Within r²SCAN, SrSeO4 (strontium selenate) (No. 14) is found to have a V/N of 14.6 A^3/atom. Experiment gives SrSeO4 (P21/c) a volume of 14.52 Å³/atom (diffraction).